First-principles data

crystal & symmetry & method & volume [Å³/atom] & measured \\
\hline
orthorhombic Ta2WCN2 & Amm2 & PBE & 12 & - \\
monoclinic ordered Hf0.5Ti0.5O2 & P21 & SevenNet-0 (machine-learned potential) & 10 & - \\
trigonal ordered Al0.5Ga0.5As & P3m1 & PET-MAD-S 1.6 (machine-learned potential) & 23 & - \\
cubic ordered Al0.25In0.75 & Pm-3m & LDA & 23 & - \\
monoclinic ordered AlP0.25As0.25Sb0.5 & Cm & MACE-MPA-0 (machine-learned potential) & 26 & - \\
alpha-Al2O3 & R-3c & MACE-MPA-0 (machine-learned potential) & 9 & volume = 8.50 Å³/atom (diffraction) \\
Ga4Sb3P & P-43m & PET-OMat-S (machine-learned potential) & 28 & - \\
monoclinic ordered Sn0.25Ge0.25Si0.5O2 & C2 & PBEsol & 15 & - \\
Ga6AlIn5As3Sb9 & Cm & PBEsol & 29 & - \\
orthorhombic FeCoNi intermetallic & Imm2 & LDA & 10 & - \\
galena (lead(II) sulfide) & - & PW91 & 27 & volume = 26.15 Å³/atom (diffraction) \\
monoclinic Na3BSe3 & C2/c & LDA & 22 & - \\
BaSnS2 & P21/c & PBEsol & 28 & volume = 28.57 Å³/atom (diffraction) \\
rhombohedral ordered Na0.75Li0.25NbN2 & R-3m & PBEsol & 11 & - \\
orthorhombic LiGeTaO5 & Pnma & PBE & 13 & LiGeTaO5 (C2/c): volume = 12.59 Å³/atom (diffraction) \\
baddeleyite-type NbNO & - & PBEsol & 11 & volume = 10.65 Å³/atom (diffraction) \\
monoclinic ordered Ge0.9Sn0.1 & Cm & LDA & 23 & - \\
trigonal ordered Hf0.25Zr0.75Se2 & P-3m1 & MACE-MPA-0+D3(BJ) (machine-learned potential) & 24 & - \\
YAlSi & Cmcm & PBE & 20 & volume = 19.57 Å³/atom (diffraction) \\
rhombohedral Zr2IrAuSn2 intermetallic & R3m & LDA & 21 & - \\
gamma-TiCu & P4/nmm & PBE & 14 & volume = 14.22 Å³/atom (diffraction) \\
InAlGa2AsPSb2 & Cm & PBEsol & 26 & - \\
tetragonal hafnium zirconium tin oxide (Hf2ZrSnO8) & I-42m & PBEsol & 11 & - \\
cubic ordered Ba0.25Sr0.75F2 & Pm-3m & PET-MAD-S 1.6+D3(BJ) (machine-learned potential) & 17 & - \\
orthorhombic sodium trisulfide & Cmc21 & vdW-DF-cx & 21 & - \\
trigonal gold copper antimonide (AuCuSb2) & P-3m1 & PET-MAD-S 1.6 (machine-learned potential) & 21 & - \\
tetragonal tantalum tetratelluride & P4/mcc & PET-OMat-S (machine-learned potential) & 30 & TaTe4 (P4cc): volume = 28.89 Å³/atom (diffraction) \\
Rb4ClF3 & Pm-3m & PBE+D3 & 28 & - \\
orthorhombic hafnium aluminum nitride (Hf3AlN) & Cmcm & PET-MAD-S 1.6 (machine-learned potential) & 17 & - \\
Li2La2In11Ga & Fmm2 & PET-OMat-S (machine-learned potential) & 25 & - \\
trigonal Y2CH2 & P-3m1 & PET-OMAD-S (machine-learned potential) & 14 & volume = 13.88 Å³/atom (diffraction) \\
Sn2GeSi9 & Cm & PET-OMat-S (machine-learned potential) & 23 & - \\